Computed values

Q: What does DFT (LDA) give for the (101) surface of CuAl2-type Sn₂Fe (10.2 Å film) (remark: not the ground state)?
A: The density of states within about 0.2 eV of the Fermi level is 0.746 states/eV per atom, the spin polarisation near the Fermi level is -37.82 % and the largest spin moment on one atom is 1.898 μB.

Q: What does DFT (PBEsol) give for In4SeS3 in Pm?
A: The mean electronic relative permittivity is 11.35 and the long-wavelength refractive index (mean over directions) is 3.368.

Task: estimate the DFT (PBEsol) result for the (100) surface of γ-P₃N₅ (5.2 Å film).
Answer: ionization energy 6.75 eV

Q: What does DFT (LDA) give for the (112̄0) surface of ordered In₀.₅Al₀.₅N in P3m1, No. 156 (10.0 Å film)?
A: The electron affinity is 4.46 eV.

Task: estimate the DFT (PBEsol) result for the (100) surface of Ni₂Fe₃ in C2/m, No. 12 (11.3 Å film) (remark: doubtful: the cells may differ in a second way, such as a distortion that only some of them made, so their differences needn't come from the stated change).
Answer: surface energy 2.45 J/m2

Q: What does SCAN give for the (110) surface of HgTe in F4̄3m, No. 216 (4.7 Å film)?
A: The ionization energy is 5.16 eV.
Experimentally, HgTe (F-43m) has an ionisation energy of 5.5 eV (photoelectric threshold).

Q: What does DFT (LDA) give for the (101̄0) surface of NiAs-type NiTe (13.8 Å film) (remark: doubtful: it includes the strain energy of another functional's geometry)?
A: The surface energy is 0.74 J/m2.

Q: What does DFT (PBE) give for L12 Au₃Pt in Pm3̄m, No. 221 (remark: doubtful)?
A: The mean Fermi velocity is 6.581 10⁵ m/s.

Q: What does PBE+U give for the (001) surface of rutile VO2 in P42/mnm (7.0 Å film) (remark: doubtful)?
A: The ionization energy is 5.40 eV.

Q: What does MACE-MPA-0+D3(BJ) (machine-learned potential) give for ordered Mg₀.₁₂₅Cd₀.₃₇₅Zn₀.₅O in P3m1, No. 156?
A: The bulk modulus is 112 GPa.

Task: estimate the DFT (PBEsol) result for the (11-20) surface of SnGe4Si in P3m1 (8.2 Å film, hydrogen-capped).
Answer: ionization energy 4.49 eV

Q: What does PBE0@PBE give for the (10-10) surface of wurtzite BeO in P63mc (4.7 Å film)?
A: The ionization energy is 8.61 eV.

Task: estimate the SCAN result for the (100) surface of RbGeCl₃ in P2₁/m, No. 11 (10.9 Å film) (remark: doubtful: it includes the strain energy of another functional's geometry).
Answer: surface energy 0.14 J/m2

Task: estimate the DFT (PBE) result for a niobium dopant on a zirconium site in scheelite-type ZrSiO₄ (1 in 4).
Answer: lattice constant a 4.771 Å, lattice constant c 10.49 Å, mean distance from the doped site to its 8 nearest neighbours 2.195 Å and change in volume per atom -1.239 %

Q: What does DFT (PBEsol) give for the (112̄0) surface of ordered AlP₀.₅Sb₀.₅ in R3m, No. 160 (8.2 Å film)?
A: The calculated smallest direct gap is 1.151 eV.

Q: What does DFT (PBEsol) give for the (010) surface of NbTa₂N₃ in Amm2, No. 38 (5.9 Å film)?
A: The surface energy is 3.31 J/m2.

Task: estimate the optB86b-vdW result for the (001) surface of CuSr₂O₃ in Immm, No. 71 (6.3 Å film) (remark: doubtful: it includes the strain energy of another functional's geometry).
Answer: surface energy 0.79 J/m2

Task: estimate the r²SCAN+rVV10 result for a neutral tin-on-platinum antisite in PtSnTe₄ in P2/m, No. 10 (24-atom cell).
Answer: density of states within about 0.4 eV of the Fermi level 0.392 states/eV per atom

Task: estimate the DFT (PBE) result for a neutral N vacancy (next to 1 Hf and 5 Ti) in HfTi2N3 in I4/mmm (30-atom cell).
Answer: density of states within about 0.4 eV of the Fermi level 0.411 states/eV per atom

Task: estimate the DFT (r2SCAN) result for the (11-20) surface of Hg2SSe in P3m1 (4.2 Å film).
Answer: ionization energy 5.63 eV

Task: estimate the DFT (PBE) result for the (100) surface of NiPtGeSi in Pmn2₁, No. 31 (7.0 Å film) (remark: doubtful: it includes the strain energy of another functional's geometry).
Answer: surface energy 1.41 J/m2

Task: estimate the DFT (LDA) result for LiNiO2 in C2/m (remark: doubtful: it includes the strain energy of another functional's geometry).
Answer: formation energy -1.63 eV/atom
In the lab, LiNiO2 (R-3m) shows a formation enthalpy of -593.2 kJ/mol (powder, 298 K, high-temperature oxide melt drop solution calorimetry).

Q: What does DFT (PBE) give for TiPdGe in P-62m (remark: doubtful: it includes the strain energy of another functional's geometry)?
A: The formation energy is -0.65 eV/atom.

Q: What does DFT (r2SCAN) give for LiMg in R3̄m, No. 166?
A: The density of states within about 0.4 eV of the Fermi level is 0.388 states/eV per atom.